With SevenNet-l3i5 (machine-learned potential), we obtain for PbGe₃ (#122) an atomic volume of 28 Å3/atom.
Calculations on KTlO₂ (#166) with optB88-vdW yield an atomic volume of 16 Å3/atom.
With HSE, we obtain for PbCd2ZnSe4 (Pm) (+2.4% biaxial strain in the (001) plane) an atomic volume of 30 Å3/atom.
Calculations on Pb6SiO8 (F-43m) with GGA-PBEsol yield an atomic volume of 20 Å3/atom.
With GGA-PBEsol, we obtain for Sn3InN (Pm-3m) an atomic volume of 22 Å3/atom.
Calculations on La₆Te₄SO (#12) with r²SCAN yield an atomic volume of 29 Å3/atom.
With GGA-PBEsol, we obtain for NiPtBr₆ (#148) (remark: not the ground state) an atomic volume of 24 Å3/atom.
With HISS, we obtain for YLu₃Sb₂Te₂ (#8) an atomic volume of 28 Å3/atom.
With WC, we obtain for LiLuSTe (#156) an atomic volume of 25 Å3/atom.
Calculations on MgGeZn₂S₂O₂ (#25) with r²SCAN yield an atomic volume of 18 Å3/atom.
Calculations on ordered Hf₀.₅Zr₀.₅S₂ (#12) (uniaxially strained by -4.5% along [010]) with PET-MAD-S 1.6+D3(BJ) (machine-learned potential) yield an atomic volume of 22 Å3/atom.
Calculations on Rb₂AgAlBr₆ (#225) with SevenNet-l3i5 (machine-learned potential) yield an atomic volume of 32 Å3/atom.
Calculations on Li₂TlAsBr₆ (#148) with HSE yield an atomic volume of 31 Å3/atom.
With GGA-PBEsol, we obtain for CsAuMgTe₂ (#67) (+3% biaxial strain parallel to (010)) an atomic volume of 36 Å3/atom.
Calculations on Zr₂ZnGe (#123) with GGA-PBEsol yield an atomic volume of 18 Å3/atom.
Calculations on Ga₂SiS (#122) (uniaxially strained by -1% along [100]) with GGA-PBEsol yield an atomic volume of 21 Å3/atom.
With r²SCAN, we obtain for La2GaAl2Ge (Amm2) an atomic volume of 24 Å3/atom.
In experiments on SnSb2Te4 (R-3m), the volume is 31.94 Å³/atom (diffraction). Calculations on SnSb2Te4 (R-3m) with BEEF-vdW yield an atomic volume of 35 Å3/atom.
With OFR2, we obtain for BeIn₂SiN₄ (#121) an atomic volume of 12 Å3/atom.
Calculations on CoPt₈ (#139) with HSE (remark: doubtful) yield an atomic volume of 15 Å3/atom.
Calculations on CdInGaSiO₆ (#146) with WC yield an atomic volume of 11 Å3/atom.
Calculations on Sr2AuAs (R-3m) with PET-MAD-S 1.6 (machine-learned potential) yield an atomic volume of 33 Å3/atom.
With B3LYP, we obtain for CdZnSeTe (P3m1) (-4.5% biaxial strain in the (0001) plane) an atomic volume of 29 Å3/atom.
With GGA-PBEsol, we obtain for Mg₂Pd₃Zn (#123) an atomic volume of 15 Å3/atom.
Experimentally, unstrained InN (P63mc) has a volume of 15.39 Å³/atom (diffraction). With GGA-PBEsol, we obtain for wurtzite InN (P63mc) (+3% uniaxial strain along [1-100]) an atomic volume of 16 Å3/atom.
Calculations on MoRh (R-3m) with GGA-PBEsol yield an atomic volume of 14 Å3/atom.
Calculations on Al₆P₃SbAs₂ (#8) with MACE-MPA-0 (machine-learned potential) yield an atomic volume of 23 Å3/atom.
Calculations on PdNiO2 (R-3m) (+1% biaxial strain in the (0001) plane) with r²SCAN yield an atomic volume of 11 Å3/atom.
With EAM (force field), we obtain for Heusler ZrPd₂Al (+1% biaxial strain parallel to (001)) an atomic volume of 18 Å3/atom.
Calculations on V₄MoAl (#123) with GGA-PBEsol yield an atomic volume of 14 Å3/atom.
With DFT-LDA, we obtain for Hf2C (R-3m) an atomic volume of 16 Å3/atom.
With MS1, we obtain for LuAu₅ (#216) an atomic volume of 18 Å3/atom.